Q: What does PBEsol give for Zn4SSe2Te in I-42m (-2% uniaxial strain along [001])?
A: The calculated smallest direct gap is 1.257 eV.

Task: estimate the r2SCAN+D3(BJ)+SOC result for orthorhombic NbVN2 in Pmc2_1.
Answer: ΔH_f -1.34 eV atom⁻¹

Task: estimate the r2SCAN result for orthorhombic Co4AlIn2Ge in Pmmm (+4.5% biaxial strain in (001), no Poisson relaxation) (remark: without LO-TO splitting).
Answer: highest Γ-point phonon frequency 248 cm-1

Q: What does MACE-MPA-0 (machine-learned potential) give for trigonal InGa4AlSb6 in P3m1 (-4.5% strain along [11-20], no Poisson relaxation)?
A: The lowest q = 0 optical phonon frequency ν_opt (minus sign if imaginary) is 25.74 cm-1.

Task: estimate the PET-OMat-S (machine-learned potential) result for tetragonal Ti2ZrRh in P4/mmm.
Answer: lowest q = 0 optical phonon frequency ν_opt (minus sign if imaginary) 119.5 cm-1

Q: What does PBE0-1/3 give for tetragonal MgInAlTe4 in I-4 (+2% strain along [100], no Poisson relaxation)?
A: The calculated band gap is 3.40 eV.

Q: What does PBEsol give for tetragonal RuPd2Al3 in P4/mmm?
A: The cell volume per atom is 13.7 Å^3/atom.

Task: estimate the LDA result for tetragonal lead monoxide (under uniaxial strain of -3% in the [001] direction).
Answer: cell volume per atom 18.5 Å^3/atom
Experimentally, unstrained PbO (P4/nmm) has a volume of 19.67 Å³/atom (182 K, diffraction).

Task: estimate the PET-OMAD-S (machine-learned potential) result for monoclinic Ag2HgSiSTe3 in Cm.
Answer: ΔH_f -0.12 eV atom⁻¹

Task: estimate the PET-OMAD-S (machine-learned potential) result for Ti2Rh2BiAs in P-4m2.
Answer: cell volume per atom 18.1 Å^3/atom

Task: estimate the PBEsol result for orthorhombic VNi in Cmmm.
Answer: crystal density 7.858 g/cm3, average nearest-neighbor distance 2.447 Å, lattice parameter a 5.964 Å, unit-cell parameter b 6.262 Å, c-axis lattice parameter 2.481 Å and avg. NN distance at the Ni site (13 neighbors) 2.609 Å

Q: What does DSH give for rhombohedral In2ScAl2N5 in R3m (same cell size and shape as In2GaAl2N5)?
A: The calculated band gap is 2.74 eV.

Task: estimate the GLLB-SC result for tetragonal ZrSi3C4 in P-4m2.
Answer: electron effective mass 0.40 mₑ

Q: What does HISS give for orthorhombic VRh in Cmmm ((100) in-plane biaxial strain of +4.5%)?
A: The lowest q = 0 optical phonon frequency ν_opt (minus sign if imaginary) is 108.8 cm-1.

Q: What does HSE06 give for tetragonal Ag2ZnPbS4 in I-4?
A: The calculated smallest direct gap is 0.800 eV.

Q: What does Stillinger-Weber (force field) give for orthorhombic Cd4HgS3Se2 in Imm2?
A: The cell volume per atom is 26.0 Å^3/atom.